Computed values

When monoclinic SrCa4S5 (C2/m, No. 12) is calculated with r²SCAN, the lowest optical phonon at the zone centre (negative if imaginary) is 102.8 cm⁻¹, the mean electronic relative permittivity is 4.526 and the long-wavelength refractive index (mean over directions) is 2.127.
We ran PET-OMAD-S (machine-learned potential) on L12 PdCu3 (Pm-3m, No. 221) and found that its volume is 12.2 Å³/atom. As measured, it has a volume of 12.56 Å³/atom (diffraction).
We ran GGA-PBEsol on tetragonal Mg2SeTe (P4/mmm, No. 123) ([100]–[001] shear strain: +1.12%) and found that its lowest optical phonon at the zone centre (negative if imaginary) is 37.98 cm⁻¹.
When trigonal CGeSi4 (P3m1, No. 156) is calculated with PET-OMAD-S (machine-learned potential), the bulk modulus is 101 GPa.